First-principles data

Q: What does DFT (LDA) give for CaGa₅ in P-6m2, no. 187?
A: The electronic density of states near the Fermi level (within about 0.2 eV) is 0.553 states/eV per atom.

In the lab, PbCrO3 (Pm-3m) shows an ordered moment of 1.9 μB (for Cr, neutron diffraction).
Task: estimate the DFT (PBE) result for PbCrO3 in Pm-3m (remark: not the ground state).
Answer: electronic density of states near the Fermi level (within about 0.2 eV) 0.592 states/eV per atom, spin polarisation near the Fermi level 100 % and maximum site-projected spin moment 1.940 Bohr magnetons

Task: estimate the DFT (PBE) result for NbWS₃Se in P3m1, no. 156 (+2% uniaxial strain along [11-20]).
Answer: electronic density of states near the Fermi level (within about 0.2 eV) 0.447 states/eV per atom

Task: estimate the rVV10 result for Sr₂Ni₂O₅ in P4/mmm, no. 123.
Answer: electronic density of states near the Fermi level (within about 0.2 eV) 0.899 states/eV per atom, spin polarisation near the Fermi level -84.61 % and maximum site-projected spin moment 1.144 Bohr magnetons